Simulation summary

[r2SCAN] ordered Cd₀.₅Zn₀.₅Se (P4̄m2, #115): lowest q = 0 optical phonon frequency ν_opt (minus sign if imaginary) = 54.49 cm⁻¹
[PBEsol] cation-ordered wurtzite Zn₃WN₄, (100) in-plane biaxial strain of -2.4%: cell volume per atom = 11.8 Å^3/atom
[SevenNet-0+D3(BJ) (machine-learned potential)] F4 Pb1 Sr1 (P4/nmm, #129): lowest q = 0 optical phonon frequency ν_opt (minus sign if imaginary) = -80.53 cm⁻¹
[PBE] Ir6 Mo1 Si6 (P6/mmm, #191): magnetic moment = 0.12 μB/atom
[PBEsol+D3] wurtzite GaAs (P63mc), +2% biaxial strain in the (10-10) plane, other dimensions held (remark: without LO-TO splitting): highest phonon wavenumber at q = 0 (without LO–TO splitting) = 262 cm⁻¹; vs measured: GaAs (P63mc): highest zone-centre phonon 267 cm⁻¹ (nanostructure, Raman scattering at room temperature)
[PBEsol] tetragonal LaOF: static dielectric constant = 14.9
[PBEsol] B1 Ge2 V1 (R3m, #160): unit cell dimension a = 3.086 Å, lattice constant c = 19.93 Å, density ρ = 6.276 g/cm^3, average nearest-neighbor distance = 2.274 Å
[PBEsol] ordered GeS₀.₇₅Se₀.₂₅ (R3̄m, #166): unit cell dimension a = 3.816 Å, lattice constant c = 37.33 Å, density ρ = 4.927 g/cm^3, average nearest-neighbor distance = 2.687 Å
[LDA] Ga1 N1: cell volume per atom = 11.2 Å^3/atom; vs measured: volume 11.52 Å³/atom (diffraction)
[r2SCAN] NbS2, sheet: density of states within about 0.2 eV of the Fermi energy = 0.622 states/eV per atom
[LDA] ordered Zr₀.₄Ti₀.₆N (C2/m, #12), (001) in-plane biaxial strain of -0.75%: density of states within about 0.2 eV of the Fermi energy = 0.377 states/eV per atom, E(ε) − E(0) = 2.168 meV/atom, average in-plane normal stress (+ tensile, − compressive) = -4.678 GPa
[PBE] SrZrFe4 (F-43m), at 12 GPa: cell volume per atom = 14.5 Å^3/atom
[revPBE+D3(BJ)] hcp Ag, (0001) in-plane biaxial strain of -2%: cell volume per atom = 16.3 Å^3/atom; vs measured: unstrained Ag (P63/mmc): volume 17.81 Å³/atom (diffraction)
[MACE-MPA-0 (machine-learned potential)] KNaH2O2 (Pm): lowest q = 0 optical phonon frequency ν_opt (minus sign if imaginary) = 78.19 cm⁻¹
[RPBE] Al1 Cu2 In1 O4 (P3̄m1, #164): theoretical minimum vertical band gap = 1.286 eV
[PBE+D3(BJ)] Bi5 Ga1 In5 Sb1 (Pmm2, #25), uniaxial [010] strain of +1%: unit cell dimension a = 4.859 Å, unit cell dimension b = 4.925 Å, lattice constant c = 14.32 Å, density ρ = 8.772 g/cm^3, average nearest-neighbor distance = 3.086 Å, shortest center-to-vertex distance in the Bi coordination polyhedron = 3.059 Å